SevenNet-0 (machine-learned potential) run on BaAg2O2 (space group No. 164) (remark: doubtful: it relaxed to a cell whose proportions differ from the given one's by over 8%) finished: enthalpy of formation = -1.0 eV atom⁻¹
r²SCAN run on HfZrSn2O8 (space group No. 47) finished: lowest Γ-point phonon frequency excluding acoustic modes (imaginary reported as negative) = 68.37 1/cm
PBEsol run on Heusler MnNi2Al, +3% uniaxial strain along [001] finished: density of electronic states g(E) within roughly 0.2 eV on either side of the Fermi level = 0.678 states/eV per atom, mean Fermi speed = 4.168 10⁵ m/s, spin polarization around the Fermi energy = -35.01 %, largest single-site spin moment (m_max) = 3.192 Bohr magnetons, E_strained − E_unstrained = 1.067 meV/atom, axial stress under uniaxial loading (tensile positive) = 0.783 GPa
rev-vdW-DF2 run on α-tin monoselenide (space group No. 62), -1.6% biaxial strain in the (100) plane finished: a = 11.77 Å, lattice constant b = 4.131 Å, c-axis lattice parameter = 4.391 Å, crystal density = 6.149 g cm⁻³, mean nearest-neighbour (NN) spacing = 2.785 Å, shortest Sn–X distance (X in the first shell) = 2.785 Å; vs measured: SnSe (low-temperature orthorhombic, Pnma): a = 11.53 Å (Pnma setting, powder XRD, on the paper's own axes); unstrained SnSe (orthorhombic distorted rock salt, Pnma): density 6.18 g/cm³ (300 K)
LDA run on cubic lead hafnate (remark: doubtful) finished: harmonic mean of the directional hole effective masses = 1.624 m_0
PBE run on HfMoCN (space group No. 160), on the lattice of TiMoCN finished: mean nearest-neighbour (NN) spacing = 2.136 Å, average distance from the Hf site to its 6 nearest neighbors = 2.177 Å
PBE+D3(BJ) run on ZrPt3Se8 (space group No. 10), +1.6% biaxial strain in the (001) plane finished: density of electronic states g(E) within roughly 0.4 eV on either side of the Fermi level = 0.276 states/eV per atom, E_strained − E_unstrained = 4.439 meV/atom, average in-plane stress (tensile positive) = 2.020 GPa
PET-MAD-S 1.6 (machine-learned potential) run on Hf2Zr3N5 (space group R-3m) finished: enthalpy of formation = -2.0 eV atom⁻¹
LDA run on ordered W0.25Mo0.75S2 (space group No. 25) (remark: doubtful: it includes the strain energy of another functional's geometry) finished: enthalpy of formation = -1.1 eV atom⁻¹
optB88-vdW run on ScAl2BN4 (space group No. 6) (remark: doubtful: it includes the strain energy of another functional's geometry) finished: enthalpy of formation = -1.4 eV atom⁻¹
PBE run on ScPtSb (space group No. 216), on the lattice of ScNiSb finished: mean nearest-neighbour (NN) spacing = 2.650 Å, average distance from the Pt site to its 8 nearest neighbors = 2.650 Å
PET-OMat-S (machine-learned potential) run on LaGa2 (space group No. 191), +0.75% biaxial strain in the (0001) plane finished: E_strained − E_unstrained = 1.160 meV/atom, average in-plane stress (tensile positive) = 1.026 GPa